{"compound": "Ag4SeF2", "space_group": "P21/m", "method": "r2SCAN", "V/N [Å³/atom]": 17.5}
{"compound": "C16H10ZnN4O2", "space_group": "P-1", "system": "at 4 GPa", "method": "HSE06+D3", "V/N [Å³/atom]": 8.5}
{"compound": "Hg4ZnSe4Te", "space_group": "Imm2", "system": "-1% biaxial strain in the (001) plane", "method": "GAM", "V/N [Å³/atom]": 32.2}
{"compound": "VNi2Si2", "space_group": "I4/mmm", "method": "SevenNet-l3i5 (machine-learned potential)", "V/N [Å³/atom]": 12.9}
{"compound": "HfZr2Pt2NiAl3", "space_group": "Imm2", "method": "SevenNet-l3i5 (machine-learned potential)", "V/N [Å³/atom]": 17.2}
{"compound": "TiTaNiCu2", "space_group": "P4/nmm", "system": "-2.4% biaxial strain in the (110) plane", "method": "r2SCAN", "V/N [Å³/atom]": 13.3}
{"compound": "C5H5ClIN", "space_group": "P21/m", "method": "rVV10", "V/N [Å³/atom]": 13.9, "experiment": "volume 14.63 Å³/atom (295 K, diffraction)"}
{"compound": "ZrMnGe", "space_group": "I4/mmm", "system": "+1.5% uniaxial strain along [001]", "method": "PBEsol", "V/N [Å³/atom]": 16.0}
{"compound": "Mg2HgSe2Te", "space_group": "Cm", "method": "r2SCAN", "V/N [Å³/atom]": 29.5}
{"compound": "GaAl5P4As2", "space_group": "Cm", "method": "PET-OMAD-S+D3(BJ) (machine-learned potential)", "V/N [Å³/atom]": 20.6}
{"compound": "Yb3Ag2HgGe3", "space_group": "Amm2", "method": "SevenNet-l3i5 (machine-learned potential)", "V/N [Å³/atom]": 22.0}
{"compound": "Ba2Si3O8 (dibarium trisilicate)", "space_group": "P21", "system": "-1.5% biaxial strain in the (001) plane", "method": "PET-OMAD-S (machine-learned potential)", "V/N [Å³/atom]": 15.3, "experiment": "unstrained Ba2Si3O8 (P21): volume 15.67 Å³/atom (diffraction)"}
{"compound": "Ge3Bi2Te6", "space_group": "R3m", "system": "+1.5% uniaxial strain along [11-20]", "method": "rVV10", "V/N [Å³/atom]": 32.6, "experiment": "unstrained Ge3Bi2Te6 (R3m): volume 28.37 Å³/atom (diffraction)"}
{"compound": "ScAlSi2", "space_group": "P-3m1", "method": "r2SCAN", "V/N [Å³/atom]": 17.8}
{"compound": "BaVNiP2", "space_group": "I-4m2", "method": "PBEsol", "V/N [Å³/atom]": 18.7}
{"compound": "Co2Pt2PdNi", "space_group": "P4mm", "system": "+0.75% biaxial strain in the (001) plane", "method": "MACE-MPA-0 (machine-learned potential)", "V/N [Å³/atom]": 13.5}
{"compound": "KAlSeTe", "space_group": "P21", "method": "PET-OMat-S (machine-learned potential)", "V/N [Å³/atom]": 33.4}
{"compound": "As4TeO7", "space_group": "P-1", "method": "rev-vdW-DF2", "V/N [Å³/atom]": 17.6}
{"compound": "Hg3S2Se", "space_group": "P63mc", "system": "+2% biaxial strain in the (0001) plane", "method": "HSE06", "V/N [Å³/atom]": 27.8}
{"compound": "SbTeSe4", "space_group": "C2/m", "system": "R-3m order", "method": "r2SCAN+D3(BJ)", "V/N [Å³/atom]": 27.0}
{"compound": "TaW2", "space_group": "Fd-3m", "method": "LDA", "V/N [Å³/atom]": 16.6}
{"compound": "Sc3Y2Ga2N7", "space_group": "R3m", "method": "r2SCAN", "V/N [Å³/atom]": 11.8}
{"compound": "Ca2La2Pd2CuAg", "space_group": "Cm", "method": "PBEsol", "V/N [Å³/atom]": 24.3}
{"compound": "TlLiZnS2", "space_group": "I-4m2", "method": "HSE06", "V/N [Å³/atom]": 21.0}